Computed values

| Crystal | Symmetry | Case | Method | Remark | Result | measured |
|---|---|---|---|---|---|---|
| S2Se2SnTi | Pm, #6 | freestanding sheet, 2-layer stack | LDA | doubtful | work function Φ 6.08 eV | - |
| HgMgTe3Zn | P3m1, #156 | (11-20)-oriented surface, 9.0-Å-thick slab | GGA-PBEsol | - | surface energy 0.25 J m-2 | - |
| Cd2HgS2Se | P3m1, #156 | - | HSE06+D3(BJ) | - | calculated widest band gap in the vicinity of the Fermi level 1.069 eV; calculated ε(lowest unoccupied) − ε(highest occupied) 1.069 eV | - |
| AsBeGeP | R3m, #160 | neutral V_Be, 28-atom supercell, referenced to the pure elements | MACE-MPA-0 (machine-learned potential) | - | formation enthalpy 1.88 eV | - |
| ordered SrZr0.5Ti0.5O3 | I4/m, #87 | neutral Zr_Ti, supercell of 40 atoms | GGA-PBEsol | - | mean radial shift ⟨Δr⟩ of the defect's first neighbours (negative if inward) 0.085 Å; largest displacement magnitude among host-lattice atoms 0.156 Å | - |
| AgTeTl | Pnma, #62 | - | r²SCAN | - | average volume per atom 28.5 Å³ per atom | volume 27.63 Å³/atom (diffraction) |
| C49-titanium disilicide | - | (001)-oriented surface, 8.9-Å-thick slab | SCAN | - | work function Φ 4.55 eV | TiSi2 (Fddd): work function 4 eV |
| AlNO4 | P21 | - | PBE0@PBE | - | calculated VBM–CBM gap 8.31 eV | - |
| CdHg2Te3 | Imm2, #44 | - | SevenNet-0 (machine-learned potential) | - | E_form -0.28 eV per atom | - |
| HfTa3 | Cmmm | (010) surface, 11.8 Å film | WC | - | density of states within about 0.2 eV of the Fermi energy 1.445 states/eV per atom | - |
| Hf2ZrTiO8 | Pm | neutral Ti-on-Hf antisite (site 2 of 2), 24-atom cell | GGA-PBEsol | - | mean radial shift ⟨Δr⟩ of the defect's first neighbours (negative if inward) -0.042 Å; largest displacement magnitude among host-lattice atoms 0.144 Å | - |
| AlSb | F-43m | (110) surface, 11.0 Å film | r²SCAN | - | calculated VBM–CBM gap 0.80 eV | bulk AlSb (F-43m): band gap 1.6 eV (300 K) |
| InGaAlAs3 | P3m1 | - | GGA-PBEsol | - | average volume per atom 24.6 Å³ per atom | - |
| ordered Hg0.75Zn0.25S0.5Te0.5 | Cm, #8 | - | r²SCAN | - | average volume per atom 28.7 Å³ per atom | - |
| MgCdTe2 | R3m | (11-20) surface, 6.9 Å film | GGA-PBEsol | - | ionization potential (IP) 5.47 eV | - |
| Na3As-type rubidium arsenide | P63/mmc, #194 | (0001)-oriented surface, 5.4-Å-thick slab | PET-OMat-S (machine-learned potential) | - | surface energy 0.15 J m-2 | - |
| Zn2PBr | R3m | sheet, 4 layers | HSEsol | - | calculated VBM–CBM gap 0.42 eV | - |
| Ag3AsCa3PSb | P-6, #174 | - | GGA-PBE | - | calculated VBM–CBM gap 0.00 eV | - |
| LaY3Al4O12 | Im-3m | - | LDA | - | hole effective mass (harmonic mean over directions) 0.780 mₑ | - |
| Li2O (lithium oxide) | Fm-3m, #225 | - | HSE06@PBE | - | calculated lowest direct band-gap energy E_dir 6.888 eV | - |
| AgCl | - | (110) film, about 10 Å thick, with Cu for the outermost Ag | HSE06 | - | EA 4.70 eV | - |
| face-centered cubic gold | - | - | optB88-vdW | - | average volume per atom 18.0 Å³ per atom | volume 16.96 Å³/atom (diffraction) |
| Al2PAs | R3m | (11-20) surface, 15.8 Å film | HSEsol | - | calculated VBM–CBM gap 1.68 eV | - |
| CdHgZnTe3 | P3m1 | Ga substituting for Cd, 1 in 4 | HSE06 | doubtful | total magnetic moment per cell 0.000 μ_B; maximum local spin moment 0.000 μ_B | - |